C4H6N6O3 (C2/c), at 3 GPa
functional: HSE06+D3
mean atomic volume: 8 A^3/atom
experiment: C4H6N6O3 (C2/c) at ambient pressure: volume 9.76 Å³/atom (100 K, diffraction)

Ca2Ag2MnNi7 (Pm)
functional: HSE06 hybrid DFT
remark: doubtful
ΔE$_{f}$: -0.1 eV/atom

Na$_{2}$PdCl$_{6}$ (R$\bar{3}$, no. 148)
functional: r2SCAN+D3(BJ)
m$_{e}$*: 1.79 mₑ

ScTaNb (P3m1, no. 156)
functional: MACE-MPA-0 (machine-learned potential)
ΔE$_{f}$: 0.1 eV/atom

Nb$_{2}$Se (C2/m, no. 12)
functional: r2SCAN meta-GGA
remark: doubtful: it includes the strain energy of another functional's geometry
ΔE$_{f}$: -0.6 eV/atom

Ta$_{2}$CrRu (Fm$\bar{3}$m, no. 225)
functional: TM
mean atomic volume: 15 A^3/atom

AuSnSb (F-43m)
functional: DFT-LDA
bulk modulus B: 85 GPa

CoNi$_{4}$Fe$_{3}$ (Cmm2, no. 35)
functional: PET-OMat-S (machine-learned potential)
mean atomic volume: 11 A^3/atom

RhCu$_{2}$Al$_{3}$ (P$\bar{3}$m1, no. 164)
functional: r2SCAN meta-GGA
cell length a: 4.184 Å
unit-cell parameter c: 5.158 Å
mass density: 6.604 g cm⁻³
mean NN distance: 2.549 Å

Cu7PtAu (Imm2)
functional: SCAN+rVV10
N(E) within ~0.2 eV of E$_{F}$: 0.308 states/eV per atom

Cs$_{2}$NiF$_{4}$ (I4/mmm, no. 139)
functional: HSE06 hybrid DFT
net magnetization: 0.0 μ_B/atom

Cd$_{3}$Zn$_{2}$Te$_{4}$Se (Cm, no. 8), at 3 GPa
functional: DFT (PBEsol)
mean atomic volume: 29 A^3/atom